First-principles data

[r2SCAN] Tl3SbS3 (R3m): electron DOS mass = 1.70 m_e, effective electron mass mn* in the direction of lowest mass = 0.83 m_e, heaviest principal electron mass = 0.85 m_e, vertical energy gap from the conduction band edge to the next band up = 1.48 eV, hole DOS mass = 2.63 m_e, effective hole mass mh* along the direction of smallest mass = 0.82 m_e [experiment: electron mass 0.12 m_e (10 K, from exciton line shapes in wavelength-modulated reflection), hole mass 0.88 m_e (heavy holes, 10 K, from exciton line shapes in wavelength-modulated reflection)]
[r2SCAN+rVV10] CsNiI3 (P63/mmc): electron DOS mass = 4.91 m_e, effective electron mass mn* in the direction of lowest mass = 2.68 m_e, heaviest principal electron mass = 9.43 m_e, vertical energy gap from the conduction band edge to the next band up = 0.31 eV, hole DOS mass = 5.56 m_e, effective hole mass mh* along the direction of smallest mass = 1.82 m_e
[r2SCAN+rVV10] BaPbSe2 (R-3m): electron DOS mass = 0.31 m_e, effective electron mass mn* in the direction of lowest mass = 0.21 m_e, heaviest principal electron mass = 0.81 m_e, vertical energy gap from the conduction band edge to the next band up = 1.22 eV, hole DOS mass = 0.60 m_e, effective hole mass mh* along the direction of smallest mass = 0.53 m_e
[r2SCAN+D4] Ge₂TeI₂ (P3̄m1, #164): electron DOS mass = 3.41 m_e, minimum CB to CB+1 separation ΔE_min around the CBM = 0.00 eV, effective electron mass mn* in the direction of lowest mass = 0.55 m_e, heaviest principal electron mass = 5.92 m_e, vertical energy gap from the conduction band edge to the next band up = 0.05 eV, hole DOS mass = 0.46 m_e
[r2SCAN+rVV10] Bi₂ThO₃S₂ (P4/nmm, #129): electron DOS mass = 1.18 m_e, effective electron mass mn* in the direction of lowest mass = 0.16 m_e, vertical energy gap from the conduction band edge to the next band up = 0.13 eV, hole DOS mass = 1.08 m_e, effective hole mass mh* along the direction of smallest mass = 0.13 m_e, VB1–VB2 splitting at the VBM = 0.12 eV
[r2SCAN+rVV10] KSH (R3m): electron DOS mass = 0.39 m_e, effective electron mass mn* in the direction of lowest mass = 0.40 m_e, heaviest principal electron mass = 0.41 m_e, vertical energy gap from the conduction band edge to the next band up = 2.43 eV, hole DOS mass = 2.81 m_e, effective hole mass mh* along the direction of smallest mass = 1.82 m_e
[r2SCAN+rVV10] CdAs2 (I4122): electron DOS mass = 0.29 m_e, effective electron mass mn* in the direction of lowest mass = 0.11 m_e, heaviest principal electron mass = 0.47 m_e, vertical energy gap from the conduction band edge to the next band up = 2.65 eV, hole DOS mass = 0.45 m_e, effective hole mass mh* along the direction of smallest mass = 0.27 m_e [experiment: electron mass 0.2 m_e, hole mass 0.346 m_e (tetragonal, single crystal, transverse, cyclotron resonance)]
[r2SCAN] AlPS₄ (P222, #16): electron DOS mass = 4.20 m_e, r2SCAN electron effective mass mn* (minimum over directions) = 1.30 m_e, heaviest principal electron mass = 4.58 m_e, vertical energy gap from the conduction band edge to the next band up = 0.22 eV, hole DOS mass = 1.87 m_e, effective hole mass mh* along the direction of smallest mass = 1.17 m_e
[r2SCAN] CaSn(BO₃)₂ (R3̄, #148): electron DOS mass = 0.73 m_e, effective electron mass mn* in the direction of lowest mass = 0.59 m_e, heaviest principal electron mass = 1.28 m_e, vertical energy gap from the conduction band edge to the next band up = 2.81 eV, hole DOS mass = 9.81 m_e, effective hole mass mh* along the direction of smallest mass = 2.48 m_e
[r2SCAN+rVV10] NbO₂I (Pnma, #62): electron DOS mass = 1.02 m_e, effective electron mass mn* in the direction of lowest mass = 0.45 m_e, heaviest principal electron mass = 3.74 m_e, vertical energy gap from the conduction band edge to the next band up = 0.08 eV, hole DOS mass = 1.89 m_e, effective hole mass mh* along the direction of smallest mass = 0.45 m_e
[r2SCAN+D4] AgC₄N₃ (Ima2, #46): electron DOS mass = 12.79 m_e, minimum CB to CB+1 separation ΔE_min around the CBM = 0.00 eV, effective electron mass mn* in the direction of lowest mass = 3.97 m_e, heaviest principal electron mass = 24.02 m_e, vertical energy gap from the conduction band edge to the next band up = 0.23 eV, hole DOS mass = 6.12 m_e
[r2SCAN+rVV10] LiBaBi (P63/mmc): electron DOS mass = 1.10 m_e, effective electron mass mn* in the direction of lowest mass = 0.30 m_e, heaviest principal electron mass = 0.83 m_e, vertical energy gap from the conduction band edge to the next band up = 0.50 eV, hole DOS mass = 0.48 m_e, effective hole mass mh* along the direction of smallest mass = 0.24 m_e